Simulation summary

the Fe-Pd-Pt-Ni compound FePdPt$_{2}$Ni$_{4}$ [No. 115] (at a pressure of 12 GPa) was studied in r2SCAN, where its density of states within about 0.4 eV of the Fermi level equals 0.810 states/eV per atom, its spin polarisation near the Fermi level equals -62.74 % and its largest spin moment on one atom equals 3.157 μB. Within TASK, AgAlGeS$_{4}$ [No. 82] (ε = +2% along [001], all other strain components zero) is found to have a calculated smallest direct gap of 3.026 eV. the platinum silver fluoride PtAgF$_{4}$ [No. 12] was studied in PBEsol, where its lattice constant a equals 7.169 Å, its density equals 6.938 g/cm³, its mean distance to the nearest neighbour equals 2.008 Å and its β of the conventional cell equals 97.76 °. Within PBEsol, LaCoGe [P4/nmm] is found to have a density of 7.559 g/cm³, a mean distance to the nearest neighbour of 2.596 Å, a lattice constant a of 4.123 Å, a lattice constant c of 6.989 Å and a mean distance from the Ge site to its 4 nearest neighbours of 2.398 Å. Measurements on it find a = 4.194, c = 7.028 Å (diffraction). Within r2SCAN, NiAs-type NbS [P63/mmc] (at 7.5 GPa) is found to have a density of states within about 0.2 eV of the Fermi level of 0.632 states/eV per atom and a mean Fermi velocity of 5.487 10⁵ m/s. Within BEEF-vdW, alpha-sodium carbonate (-1.5% biaxial strain parallel to (0001)) is found to have a volume of 12.5 Å³ per atom. In experiments on unstrained Na2CO3 (C2/m), the volume is 11.52 Å³/atom (diffraction). the yttrium iridium phosphide YIrP [No. 187] was studied in RPA@r2SCAN, where its formation energy equals -1.18 eV per atom. Sc3CuPt [P2/m] was studied in LDA, where its calculated band gap equals 0.00 eV. Within r2SCAN, the cesium aluminum telluride CsAlTe$_{2}$ [No. 71] is found to have a mean electron effective mass of 0.51 electron masses. Within PBEsol, ordered Ga$_{0.4}$Sc$_{0.6}$N [No. 12] (cell parameters taken from Ga$_{2}$Al$_{3}$N$_{5}$) is found to have a calculated smallest direct gap of 1.276 eV. Tl$_{3}$AsSe$_{3}$ (thallium arsenic selenide) [No. 160] was studied in TPSS, where its volume equals 29.5 Å³ per atom. In experiments on Tl3AsSe3 (R3m), the volume is 28.50 Å³/atom (diffraction). Within rev-vdW-DF2, ZrScGa4 [P6/mmm] is found to have a density of states within about 0.2 eV of the Fermi level of 0.295 states/eV per atom. MnFe3Si4 [R3] (-1.6% biaxial strain in the (0001) plane) was studied in PBEsol, where its density of states within about 0.2 eV of the Fermi level equals 0.778 states/eV per atom, its spin polarisation near the Fermi level equals -18.86 % and its mean in-plane stress, positive in tension equals -8.636 GPa. ordered Cd$_{0.5}$Hg$_{0.5}$S [No. 33] (+1.5% biaxial strain parallel to (001)) was studied in HSE06, where its mean electron effective mass equals 0.12 electron masses. L12 Pt$_{3}$Al (-1% biaxial strain parallel to (111)) was studied in v2-sregTM, where its density of states within about 0.2 eV of the Fermi level equals 0.662 states/eV per atom and its mean Fermi velocity equals 3.860 10⁵ m/s. Within SOGGA, the hafnium zirconium iron arsenide Hf$_{4}$Zr$_{2}$FeAs$_{2}$ [No. 38] (under uniaxial strain of -3% in the [010] direction) is found to have a volume of 18.0 Å³ per atom.